First-principles data

formula, space group, method, "theoretical direct gap Eg,dir [eV]", measured
anatase-type ZrO₂, "I4₁/amd, tetragonal", GW (G0W0 from PBE), 5.959, "ZrO2 (monoclinic, P21/c): smallest direct gap 5.3 eV (electron energy loss spectroscopy)"
KAuS5, Ibam, r2SCAN+D3(BJ), 2.037, -
tetragonal PbTiO3, P4mm, GW (G0W0 from LDA), 3.769, -
trigonal Ga₃InP₄, "P3m1, trigonal", GW (G0W0 from PBE), 1.663, -